DFT results

- wurtzite GaP, [1-100], [0001] shear strain component = +1.5%: EV93 calculated band gap Eg 1.77 eV; vs experiment: GaP (P63mc): band gap = 2.19 eV (nanostructure, film, 10 K, photoluminescence excitation)
- OTi6 (P-31m, #162): PBEsol+DMFT calculated band gap Eg 0.00 eV
- CuErO3 (R-3c, #167): r2SCAN+SOC (remark: not the ground state; doubtful) calculated band gap Eg 0.57 eV
- As3B2In2P (Cm, #8), ε_biax = +0.75% in the (010) plane: HSE06 calculated band gap Eg 0.45 eV
- GeLaNbO6 (P-31c, #163): r2SCAN calculated band gap Eg 3.61 eV
- Cd2PbSe4Zn (Cm, #8): HSE06 calculated band gap Eg 0.96 eV
- Cu6TaTe8V (P-4m2, #115), ε_biax = +2% in the (110) plane: TASK calculated band gap Eg 0.96 eV
- CSi13 (Imm2, #44), pressure: 5 GPa: HSE06 calculated band gap Eg 0.30 eV
- In2O3 (C2/m, #12), ε_biax = -1.5% in the (001) plane: HSE06 calculated band gap Eg 2.19 eV; vs experiment: unstrained In2O3 (Ia-3): band gap = 2.6 eV
- HgI (I4/mmm, #139), pressure: 2 GPa: GW (G₀W₀@r2SCAN) calculated band gap Eg 2.15 eV; vs experiment: HgI (I4/mmm): band gap = 2.37 eV (at 300 K, by optical absorption, on a single crystal)
- S4Se6Zr5 (P3m1, #156): rev-vdW-DF2 calculated band gap Eg 0.19 eV
- Cu3La3Sb4 (I-43d, #220), ε_biax = +1.5% in the (110) plane: PBE0 calculated band gap Eg 1.09 eV
- InNbO4 (P2/c, #13), +1.5% uniaxial strain parallel to [010]: GW (G₀W₀@HSE06) (remark: doubtful: the step to a band edge, which was taken from another method's bands, may not hold here) calculated band gap Eg 5.27 eV
- N (R-3c, #167), pressure: 1 GPa: evGW0@r2SCAN calculated band gap Eg 13.78 eV; vs experiment: N2 (Pa-3): optical gap = 8.5 eV (film, 6 K, VUV absorption)
- Hf2Ti2In (Pmmm), +1% biaxial strain in the (001) plane: r2SCAN calculated band gap Eg 0.00 eV
- LuScMn4C4 (F222), +3.6% biaxial strain in the (001) plane, other dimensions held: MVS calculated band gap Eg 0.00 eV
- PbSnTe2 (P4/mmm), -2.25% biaxial strain in the (001) plane, other dimensions held: N12-SX calculated band gap Eg 0.20 eV
- GeHgLi2S2Se2 (Fmm2, #42), (001) in-plane biaxial strain of +2%, no out-of-plane cell relaxation: r2SCAN calculated band gap Eg 1.39 eV
- Ba2BiO6Ta (R-3, #148), pressure: 6 GPa: evGW0@PBEsol calculated band gap Eg 3.56 eV; vs experiment: Ba2BiO6Ta (R-3): band gap = 3.2 eV (film, 40 nm, optical absorption)
- Ge2NbO8Zr (P-42m, #111): HSE06 calculated band gap Eg 0.00 eV
- MgO8P2Sn (C2/m, #12), ε_biax = +0.5% in the (010) plane: B3PW91 calculated band gap Eg 5.14 eV
- S3Sb4Se2Te (P3m1, #156), +1.5% uniaxial strain parallel to [1-100]: GW (G₀W₀@HSE06) calculated band gap Eg 0.70 eV
- Hg5MgSe5Te (Pmm2, #25): HSE12 calculated band gap Eg 0.51 eV
- Al6AsGa2N6P (Cm, #8), +3% uniaxial strain parallel to [100]: PBEsol calculated band gap Eg 0.00 eV